Crystal & Symmetry & System & Functional & Volume per atom [Å³ per atom] & observed \\
\hline
Ga2Al2PSb2As & C2 & - & r2SCAN-L & 25.1 & - \\
Ga2PdAgTi2 & No. 187 & - & SCAN & 15.4 & - \\
MoLa6S12 & No. 148 & - & hybrid DFT (HSE06) & 26.4 & - \\
AlCuNi2 & No. 123 & - & DFT (r2SCAN) & 11.2 & - \\
ScYCS & No. 160 & - & PET-OMat-S (machine-learned potential) & 17.2 & - \\
ZrScSi4 & No. 216 & - & DFT (LDA) & 14.8 & - \\
face-centered cubic Pt & - & biaxially strained by -0.5% in the (110) plane & PET-OMAD-S (machine-learned potential) & 15.0 & unstrained Pt (Fm-3m): volume = 15.08 Å³/atom (diffraction) \\
CaKBr3 & No. 63 & - & mBEEF & 33.5 & - \\